First-principles data

When the (110) antifluorite Mg2Sn surface (space group Fm-3m, No. 225) (d_slab = 9.5 Å) is calculated with PBEsol, the surface energy σ is 0.66 J m-2. When a neutral vacancy on the La sublattice (V_La) (site 2 of 3) in La4O4Se3 (space group Amm2, No. 38) (33-atom host supercell, chemical potentials taken from the elemental phases) is calculated with PBEsol (remark: doubtful), the ΔEf is 9.85 eV. We ran PBE+D3(BJ) on the (110) B2 ClCs surface (d_slab = 23.0 Å) and found that its IP is 5.42 eV. In experiments on ClCs (Pm-3m), the ionisation energy is 7.71 eV (photoelectric threshold). When a free-standing 2D crystal of NiPtS2 (space group R3m, No. 160) (2-layer) is calculated with PBE (remark: doubtful), the workfunction is 5.18 eV. We ran PBE on a neutral vanadium antisite on the Si site in A15 SiV3 (silicon-rich, 32 atoms/cell) and found that its ΔEf is 2.21 eV. We ran PBEsol+D3(BJ) on 6H-CdI2 (space group P3m1, No. 156) and found that its volume per atom is 32.7 Å3/atom. When CdI2 (R-3m) is measured, the volume is 35.47 Å³/atom (diffraction). We ran rSCAN on ordered Cs0.75K0.25F (space group Pm-3m, No. 221) and found that its computed bandgap is 5.83 eV. We ran revPBE on a neutral vacancy on the Si sublattice (V_Si) in low cristobalite (O2Si) (simulation box of 24 atoms) and found that its computed maximum bandgap in the neighbourhood of the Fermi energy is 4.293 eV and its computed energy separation between the highest filled and lowest empty states is 0.906 eV. As measured, undoped O2Si (phase not stated) has a band gap of 9.0 eV (300 K). When Co3Ni2Ru (space group Pmmm, No. 47) is calculated with PET-OMat-S (machine-learned potential), the Hill-averaged shear modulus GH is 94.53 GPa, the Young's modulus (Voigt–Reuss–Hill average) is 243.2 GPa, the Poisson's ratio νH in the Hill approximation is 0.286, the aggregate compressional wave velocity VP is 5.734 km s⁻¹, the polycrystalline shear wave velocity is 3.137 km s⁻¹ and the Debye temperature (elastic) is 462.9 K. When the neutral C interstitial (C_i) in Al6CoNi3Ru2 (space group Cmmm, No. 65) (36-atom host supercell, chemical potentials taken from the elemental phases) is calculated with PET-OMat-S (machine-learned potential), the ΔEf is 2.55 eV. We ran HSE06@PBE on the neutral O interstitial (O_i) in ordered Sn0.25Si0.75C (space group R3m, No. 160) (simulation box of 32 atoms) and found that its computed maximum bandgap in the neighbourhood of the Fermi energy is 1.038 eV and its computed energy separation between the highest filled and lowest empty states is 1.038 eV. When a neutral Ge vacancy in GeSi5 (space group I-4m2) (30-atom cell, Ge-rich) is calculated with MACE-MPA-0 (machine-learned potential), the ΔEf is 2.52 eV. When the (11-20) ordered Mg0.5Zn0.5Se surface (space group R3m, No. 160) (d_slab = 6.1 Å) is calculated with PBEsol, the surface energy σ is 0.47 J m-2. When a neutral vacancy on the Li sublattice (V_Li) (site 2 of 4) in Li4Mn3Nb3O16Te2 (space group Cm, No. 8) (simulation box of 28 atoms) is calculated with r2SCAN (remark: not the ground state), the average displacement of first-nearest-neighbor atoms away from the defect site is 0.135 Å and the maximum host-atom displacement Δr_max is 0.220 Å. When Cu2Pt (space group I4/mmm, No. 139) is calculated with LDA, the DOS within ~0.2 eV of EF is 0.368 states/eV per atom and the average vF is 7.990 10⁵ m/s. When the (001) Nb5Sb4 surface (space group I4/m, No. 87) (d_slab = 5.4 Å) is calculated with PBE, the avg. NN distance rNN is 2.760 Å, the separation of the film's two opposite outermost atomic planes is 4.237 Å and the minimum interatomic distance is 2.634 Å. When the (11-20) CrLiSSe surface (space group R3m, No. 160) (d_slab = 3.6 Å) is calculated with r2SCAN, the largest atomic spin magnetic moment is 3.141 μB. We ran PBEsol on Zr substituting for Nb in TaNb2Co3 (space group P4/mmm) (1 in 8) and found that its DOS within ~0.4 eV of EF is 1.111 states/eV per atom, its spin polarization around the Fermi energy is -1.79 %, its total magnetic moment per cell is 19.49 μB and its largest atomic spin magnetic moment is 1.373 μB. We ran PBEsol on a Zn atom occupying a Cu lattice site (Zn_Cu) in Ba2ClCuO2 (space group R-3m, No. 166) (1/4 substitution) and found that its ΔE_sub is 0.90 eV. We ran PBE+D3(BJ) on a neutral vacancy on the Se sublattice (V_Se) (site 5 of 7) in ordered W0.5Mo0.5Se1.75Te0.25 (space group P3m1, No. 156) (simulation box of 36 atoms) and found that its average displacement of first-nearest-neighbor atoms away from the defect site is -0.075 Å and its maximum host-atom displacement Δr_max is 0.083 Å. We ran PW91 on ordered Sn0.5Ge0.5Te0.5Se0.5 (space group Cm, No. 8) (remark: doubtful: the gap is so narrow that the bands may be inverted) and found that its conduction-band effective mass is 0.19 m0. When a free-standing 2D crystal of Hf2S6Ti (space group C2/m, No. 12) (1-layer) is calculated with r2SCAN, the IP is 6.46 eV. We ran optB88-vdW on an As atom occupying a Se lattice site (As_Se) (site 1 of 3) in MoNbSSe3 (space group P3m1, No. 156) (1/12 substitution) (remark: doubtful) and found that its DOS within ~0.4 eV of EF is 0.568 states/eV per atom. When a neutral Mg antisite on the Zn site (Mg_Zn) (site 3 of 4) in ordered Mg0.125Zn0.875O (space group Amm2, No. 38) (simulation box of 32 atoms) is calculated with r2SCAN, the average displacement of first-nearest-neighbor atoms away from the defect site is -0.010 Å and the maximum host-atom displacement Δr_max is 0.017 Å.